Formula & Symmetry & System & Functional & Result & experiment \\
\hline
Pt3Cu & Pmmm, orthorhombic & +2.4% uniaxial deformation along [001] & DFT (PBE) & volume 15 Å³ per atom & - \\
ordered Sn0.4Si0.6 & Imm2, orthorhombic & (100) biaxial strain, ε = -0.5% & GFN1-xTB (tight binding) & volume 26 Å³ per atom & - \\
VOCl & - & atomically thin sheet, biaxial in-plane strain ε = +1% & SevenNet-l3i5 (machine-learned potential) & energy relative to the unstrained cell 1.690 meV/atom; mean in-plane stress, positive in tension 1.236 N/m & - \\
wurtzite AlN & P63mc & - & SCAN & volume 10 Å³ per atom & volume = 10.43 Å³/atom (diffraction) \\